Computed values

Calculations on polar orthorhombic (Pca21) HfO2 ((101) film at -2% biaxial strain, uniform polarization reversal through the tetragonal structure) with LDA (remark: not checked against measurements) yield a polarization reversal barrier of 82.6 meV per formula unit and a spontaneous polarization P_s (half the switched charge along c) of 60.9 μC/cm².

Calculations on gaseous RuCl2 (name: ruthenium dichloride) with ωB97M-V//ωB97X-D3(BJ) yield a Ru 4d contribution to the orbital occupied by the extra electron at the optimized anion geometry of 57 %, a Ru 5s contribution to the orbital occupied by the extra electron at the optimized anion geometry of 36 %, a Cl 3p contribution to the orbital occupied by the extra electron at the optimized anion geometry of 6 % and an RMS radius of the excess-electron orbital in the relaxed anion of 1.6 angstrom.

With r2SCAN+rVV10//rev-vdW-DF2, we obtain for Al(N(CH3)2)I2/Al3Sc(111) (Al/Sc-terminated) (remark: the same calculation in rev-vdW-DF2 missed its lab check on binding energies) a ΔG_ads (harmonic approximation, 200 °C, 10 Pa) of -1.00 eV, a ΔG_ads (harmonic approximation, 300 °C, 10 Pa) of -0.72 eV and a ΔG_ads (harmonic approximation, 400 °C, 10 Pa) of -0.44 eV.

With r²SCAN, we obtain for an O atom (bonded to 3 Ga; 3.96 Å from the defect) at interstitial H (charge -1; as H on metal; nearest metals Ga at 1.5 Å, Ga at 3.2 Å and In at 4.0 Å) in underdense amorphous InGaZnO4 of density 4.75 g/cm³ (remark: not checked against measurements; a learned potential made the glass; usually not the lowest form at this charge; without the cell's charged background, about 0.2 eV higher per unit of positive charge; with the core hole its sign may differ) an initial-state ΔBE(O 1s) vs. the O mean in the defect-free film of 0.42 eV and an initial-state chemical shift of the O 1s XPS binding energy from the same atom's defect-free value of 0.09 eV.

With HSE06+rVV10 on r2SCAN+rVV10 geometries, we obtain for one indium atom on an unsupported 1H-phase WSe2 monolayer with one selenium vacancy on the upper side (remark: not checked against measurements) a through-layer migration barrier for an atom landing on the upper face, relative to its landing site of 6.12 eV and a penetration barrier from below, relative to the landing site of 5.22 eV.

With r2SCAN + Landauer transport, we obtain for the Σ99 (7 7 10)[1-10] symmetric tilt grain boundary in bcc W (remark: this method missed its lab check; may not be converged) a RA product of 1.24 fΩ m², an average probability of electron reflection of 51.1 % and a Landauer G/A of 0.4111 ×10¹⁵ S/m².

Calculations on the reaction RhCl(CO)2* + O* → RhCl(CO)* + CO2* on the Rh(211) surface with optB88-vdW//rev-vdW-DF2 (remark: the same calculation in rev-vdW-DF2 missed its lab check; the saddle is only one stage's, and another may be higher; DFT didn't follow the whole path) yield an E_act vs. separately adsorbed reactants of 1.16 eV.

Calculations on H interstitial in 2:1:3 (In:Ga:Zn) amorphous In-Ga-Zn oxide (average over sites) with DD-PBE0 + transition-state theory with r2SCAN prefactors (remark: a learned potential made the glass; not checked against measurements; in r2SCAN it would probably ionise first at some sites) yield a lg(k/s⁻¹) for the lowest-barrier H jump from metal to metal at 100 °C in charge state -1 of 2.9, a lg(k/s⁻¹) for the lowest-barrier H jump from metal to metal at 250 °C in charge state -1 of 5.9 and a lg(k/s⁻¹) for the lowest-barrier H jump from metal to metal at 400 °C in charge state -1 of 7.6.

With transition-state theory on rev-vdW-DF2//r2SCAN+rVV10, we obtain for bis(ethylcyclopentadienyl)ruthenium adsorbed on a full inhibitor layer of dichlorodimethylsilane (bound by SiMe2Cl2 + H* → SiC2H6Cl* + HCl; 2.6 per nm²) on amorphous Si3N4 with 4.3 NH2 and 4.3 NH per nm² (1.16 nm² cell, gas at 10 Pa) (remark: not checked against measurements; one patch of a glass that a learned potential made; the slab has a lower form; with estimated vibrations) a base-10 logarithm of the equilibrium fractional coverage of the intact adsorbate at 250 °C, without reactions of -7.9.

Calculations on an adsorbate layer of OH on Al3Ti(110) with Al termination (in-plane cell area 1.4 nm²) with optB88-vdW//rev-vdW-DF2 (remark: not checked against measurements; the surface itself rearranges; lies above a mixture of thinner and denser layers in rev-vdW-DF2) yield a mean formation energy per adsorbate at 6.4 per nm², against H2O(g) and H2(g) of -1.46 eV and a mean formation energy per adsorbate at 8.6 per nm², against H2O(g) and H2(g) of -1.49 eV.

With RPBE//rev-vdW-DF2, we obtain for an adlayer of atomic O on Ir(211) (1.09 nm² cell) (remark: the surface itself rearranges; a forced packing, past saturation) an average formation energy per adsorbate with respect to O2 gas, 20.1 adsorbates/nm² of -0.59 eV.

With r²SCAN, we obtain for an interstitial H atom (H_i) in monoclinic HZO (HfZrO4) (Pc) (polar orthorhombic phase, alternating Hf and Zr (001) layers, charge state +1, C1 symmetry) a H–O bond length at the defect of 0.974 angstrom, a H...O separation between the hydrogen of the defect and the closest acceptor it points towards of 1.99 angstrom and a net spin magnetic moment of 0 μ_B.

Calculations on N on Al's site in wurtzite AlN (P63mc) (charge 0, Cs symmetry, atom: the defect's N, with 3 N as neighbours) with r²SCAN yield a highest single-atom vibrational wavenumber with all other atoms frozen of 612 cm^-1, an Einstein-oscillator wavenumber ν̃_E for one atom vibrating along its second-stiffest axis in an otherwise rigid lattice of 579 cm^-1 and a lowest vibrational wavenumber from the single-atom partial Hessian (all other atoms frozen) of 555 cm^-1.

With LDA on rescaled PBEsol geometries, we obtain for a (0001)-oriented surface of hexagonal ruthenium (Ru) (P6_3/mmc) (unreconstructed surface) (remark: not checked against measurements) a work function of 5.37 eV. In experiments on Ru (hcp, P63/mmc), the work function is 5.4 eV (single crystal, (0001) face).

Calculations on the migration of a substitutional Ga impurity atom into a neighboring V_Nb in cubic niobium (Nb) (Im-3m) (jump vector (0.5, 0.5, 0.5) in fractional coordinates, jump length 2.86 Å) with PBEsol (remark: not checked against measurements) yield an activation barrier for the jump of 0.69 eV.

With r²SCAN, we obtain for TiPt8 (I4/mmm) an a of 8.3549 angstrom and a lattice constant c of 3.9093 angstrom. As measured, it has a = 8.312, c = 3.897 Å (diffraction).

Calculations on a C atom (bonded to 4 Si at 1.85 to 1.89 Å; 0.7 Å into the 4H-SiC from the interface at the C face (000-1) of 4H-SiC) in a stack of polar-face SiO2/4H-SiC interface model 2 with HSE06 ΔSCF (remark: atoms' shifts narrowly missed their lab check; one small model of the interface) yield a C 1s core-electron binding energy shift (ΔCEBE), with the 4H-SiC interior average set to zero of 0.32 eV.

Calculations on the gas-phase abstraction Al(C2H5)3 + CH3 → Al(CH3CH)(C2H5)2 + CH4 with PBE0-D3(BJ)//ωB97X-D3(BJ) yield an enthalpy change of the reaction at 298 K of -53.6 kJ/mol.

With r2SCAN+rVV10 on rescaled r2SCAN geometries, we obtain for H trapped at a vacancy of Si in ZrSi2 (Cmcm) (the lowest of the inequivalent Si sites) (remark: not checked against measurements) a log10 of the vacancy-to-host-atom ratio at which half of the hydrogen is trapped at 100 °C of -14.2, a log10 of the vacancy-to-host-atom ratio at which half of the hydrogen is trapped at 400 °C of -8.0 and a log10 of the vacancy-to-host-atom ratio at which half of the hydrogen is trapped at 800 °C of -5.2.

With r2SCAN + a Boltzmann size-effect model, we obtain for CaAg2Ge2 (I4/mmm) ((110) top surface, current in that plane and perpendicular to [1-10], single crystal with fully diffuse surfaces) (remark: not checked against measurements; its bulk resistivity comes from a calculation that missed its lab check) a thin-film resistivity at 295 K and 5 nm thickness of 19.8 micro-ohm cm, a thin-film resistivity at 295 K and 10 nm thickness of 14.3 micro-ohm cm and a thin-film resistivity at 295 K and 20 nm thickness of 11.3 micro-ohm cm.

With RPBE//rev-vdW-DF2, we obtain for the reaction Hf(NH)Br* → Hf(NH)* + Br* on Hf/N-terminated HfN(100) (remark: the program warned about an electronic state) an E_a from the adsorbed reactant of 0.85 eV.

Calculations on Ti/C co-substituted B1-Al0.67Sc0.33N (Ti on 4.17% of cation sites, C on 4.17% of anion sites) (fully relaxed, single Al30Sc16Ti2C2N46 SQS) with r2SCAN+rVV10 yield a mean q_B(Al) of 2.52 e, a mean q_B(Sc) of 1.89 e, a mean q_B(Ti) of 2.00 e, a mean q_B(N) of -2.28 e and a mean q_B(C) of -2.52 e.

With transition-state theory on rev-vdW-DF2//r2SCAN+rVV10, we obtain for the reaction SiHCl3(g) → SiHCl2* + Cl* (dissociative adsorption; SiHCl2 goes to the Sn atom and Cl to the Si atom) at the two atoms of one dimer (bare Si and bare Sn) on otherwise H-covered Si(001)-2×1 (2.36 nm² cell) (remark: r2SCAN+rVV10 missed its lab check on barriers) a log₁₀ of the rate of crossing the barrier from the gas, per free site, in s⁻¹, at p = 1 Torr and T = 400 °C of -0.2, a log₁₀ of the rate of crossing the barrier from the gas, per free site, in s⁻¹, at p = 1 Torr and T = 600 °C of 0.1, a log₁₀ of the rate of crossing the barrier from the gas, per free site, in s⁻¹, at p = 1 Torr and T = 800 °C of 0.4, a log₁₀ of the rate of crossing the barrier from the gas, per free site, in s⁻¹, at p = 1 Torr and T = 1000 °C of 0.6, a common logarithm of the rate constant in s⁻¹ for the adsorbed reactant to cross the barrier at 400 °C of 8.1 and a common logarithm of the rate constant in s⁻¹ for the adsorbed reactant to cross the barrier at 600 °C of 8.9.

Calculations on the gas-phase reaction Sc(MeCp)3 → Sc(cyclo[C(CH2)CHCHCHCH])(MeCp) + MeCpH (MeCpH: 1-methylcyclopentadiene) with r2SCAN-D4//PBE0-D3(BJ) (remark: not checked against measurements) yield a reaction enthalpy Δ_rH at T = 298 K of 193.6 kJ/mol.

Calculations on the 12 O atoms (those within 4 Å of the defect) at an O vacancy holding one H (charge +1; as H on metal; the missing O was bonded to 4 In; nearest metals In at 2.0 Å, In at 2.3 Å, In at 2.6 Å, In at 2.6 Å and In at 3.5 Å) in amorphous InGaZnO_x (In/Ga/Zn molar ratio 4/1/1) with r²SCAN (remark: not checked against measurements; a learned potential made the glass; without the cell's charged background, about 0.2 eV higher per unit of positive charge) yield an initial-state contribution to the mean oxygen 1s binding-energy shift from the same atoms in the absence of the defect of 0.20 eV.

Calculations on an interstitial Pt atom (Pt_i) in α-quartz silica (P3_221) (charge 0, atom: Si with 4 O at 1.64 to 1.80 Å and 1 Pt at 2.31 Å, 2.3 Å from the defect) with HSE06 ΔSCF on r2SCAN geometries (remark: such values missed their lab check; the frozen core may make Si's shifts 10 to 20% too large) yield a binding-energy shift of the Si 2p photoemission peak from its position in the defect-free material of -0.54 eV.

With r²SCAN, we obtain for SiGe (F-43m) with P on 3.12% of the Si sites (7.3×10²⁰ cm⁻³) (ordered alloy, periodic array of neutral dopants, at the undoped r2SCAN lattice) (remark: not checked against measurements) a spin-orbit correction to the Fermi energy measured from the conduction band minimum of the undoped host with rigid bands at the same electron density of 0.000 eV.

With LAK + Boltzmann transport with a constant relaxation time, we obtain for hexagonal HfRe2 (P6_3/mmc) (r2SCAN-optimized geometry) (remark: the same calculation in r2SCAN missed its lab check on Hall coefficients for a constant mean free path) an ordinary Hall coefficient R_0 at 295 K in a weak field parallel to a (negative for electron-like carriers) of -1.21 ×10⁻¹⁰ m³/C, an ordinary Hall coefficient R_0 in the low-field limit (T = 295 K, H ∥ c, negative for electrons) of 4.96 ×10⁻¹⁰ m³/C and a 295 K ordinary Hall coeff. (low field, avg. over directions, − for electrons, + for holes) of 0.847 ×10⁻¹⁰ m³/C.

With r²SCAN, we obtain for B impurity at the coincidence-matched Rh(111)/Ta(110) (bcc) heterointerface (interfacial solute density of one atom per 0.75 nm², 6:5 surface cells in coincidence at 19.5°, tantalum layer strained by -0.4% and -2.4%) (remark: not checked against measurements; an idealized interface, with no sites tried inside the Ta; the host has moments that may be an artifact; the conductor would break within itself first) an E_seg,FS (interstitial site in bulk Rh, solute on the Rh fracture surface, negative if favourable) of -0.33 eV.

Calculations on a 5-layer stack of WS2 in AbA CaC AbA CaC AcA stacking (sites lettered from the bottom, anions in capitals) with rev-vdW-DF2 with spin-orbit coupling (remark: not checked against measurements) yield an atom-averaged electrostatic potential of layer 2 minus that of layer 1 (counting from the bottom) of 68.0 mV, an atom-averaged electrostatic potential of layer 3 minus that of layer 2 (counting from the bottom) of -59.2 mV, an atom-averaged electrostatic potential of layer 4 minus that of layer 3 (counting from the bottom) of 59.0 mV and an atom-averaged electrostatic potential of layer 5 minus that of layer 4 (counting from the bottom) of -8.3 mV.

Calculations on Na on Ga's site in β-Ga2O3 (C2/m) (charge -1, spin 1/2, on the Ga site with 6 O at a mean 2.00 Å, about C1 symmetry, nucleus: O with 2 Ga at 1.90 to 2.05 Å and 1 Na at 2.28 Å, with the most spin) with HSE06 yield a principal component of A(¹⁷O) with the smallest absolute value of 75.6 MHz, an intermediate-magnitude principal value of the ¹⁷O hyperfine tensor of 78.5 MHz, a ¹⁷O principal hyperfine coupling constant (largest in magnitude) of -314 MHz and a core contribution to the ¹⁷O Fermi contact term of 111 MHz.

Calculations on interstitial Al in Zr4Al3 (P6/mmm) with RPBE (remark: the same calculation in r2SCAN missed its lab check on diffusion in compounds; a lower path may exist) yield a migration barrier perpendicular to the c axis of 0.22 eV, a basal-plane diffusion activation energy Q, E_f + E_m, stoichiometric composition at 300 °C of 4.17 eV, a migration energy along the c axis of 1.02 eV and an activation energy for diffusion along c (formation + migration), stoichiometric crystal at 300 °C of 4.97 eV.